- hexagonal diyttrium dioxide sulfide (space group P$\bar{3}$m1): DFT-r2SCAN theoretical density 4.89 g/cc, energy relative to competing phases -105 meV per atom, atomization energy per atom 6.89 eV/atom [measured: density 4.9 g/cm³ (hexagonal)]
- Zr5Sn2C3 (space group R-3m): r2SCAN+rVV10 largest principal value of the plasma frequency tensor 5.00 eV, plasma frequency anisotropy (ω$_p$,max − ω$_p$,min) 2.25 eV
- tetragonal BaOs$_2$P$_2$ (space group I4/mmm): optB86b-vdW computed VBM–CBM gap 0.0 eV
- rhombohedral moly disulfide: HSE06+D3 atomic volume 17 Å^3/atom [measured: volume 17.61 Å³/atom (diffraction)]